DFT results

Task: estimate the DFT (PBEsol) result for CdMg$_2$Te$_4$Zn [#115] (2 + 2 superlattice).
Answer: calculated band gap E$_g$ 1.45 eV

Q: What does DFT (PBE) give for half-Heusler CoMnSb [#216]?
A: The length of lattice vector a is 5.828 angstrom, the density is 7.905 g cm⁻³, the mean nearest-neighbor separation is 2.524 angstrom and the mean bond length at the Sb site for 4-fold coordination is 2.524 angstrom.
Experiment gives CoMnSb (F-43m) a = 5.853 Å (C1_b half-Heusler, 298 K).

Task: estimate the DFT (PBE) result for As$_2$FeGaO$_6$ [#160] (remark: not the ground state).
Answer: net spin moment 0.50 μB per atom

Q: What does DFT (r2SCAN) give for GeHfO$_8$SiSn [#82] (1 + 1 superlattice)?
A: The calculated band gap E$_g$ is 3.40 eV.

Q: What does r2SCAN+rVV10 give for a sheet of WSSe (remark: doubtful)?
A: The electron affinity (EA) is 3.32 eV.

Q: What does DFT (PBEsol) give for body-centered tetragonal indium metal?
A: The DOS near E$_F$ (about ±0.4 eV) is 0.476 states/eV per atom.

Q: What does PBEsol+D3(BJ) give for a freestanding sheet of Al$_2$CuS$_4$ (two layers, parallel, S over a deeper S)?
A: The DOS near E$_F$ (about ±0.2 eV) is 0.321 states/eV per atom and the adhesion energy between the two layers is 0.984 J m-2.

Task: estimate the DFT (r2SCAN) result for Cu$_2$InSb [#31].
Answer: DOS near E$_F$ (about ±0.4 eV) 0.330 states/eV per atom

Task: estimate the DFT (PBEsol) result for Al$_2$LaO$_6$Y [#148] (2 + 2 superlattice) (remark: doubtful).
Answer: orientationally averaged effective hole mass (harmonic average) 1.043 mₑ

Task: estimate the HSE06@PBE result for a freestanding sheet of GaInSSe (two layers, parallel, S over a hollow).
Answer: calculated band gap E$_g$ 1.93 eV

Q: What does LAK give for cubic niobium-three-tin?
A: The cell volume per atom is 19.8 Å³/atom.
In the lab, it shows a volume of 18.49 Å³/atom (diffraction).

Task: estimate the PET-MAD-S 1.6+D3(BJ) (machine-learned potential) result for GeS$_2$Se$_2$Sn [#156] (1 + 1 superlattice).
Answer: cell volume per atom 22.8 Å³/atom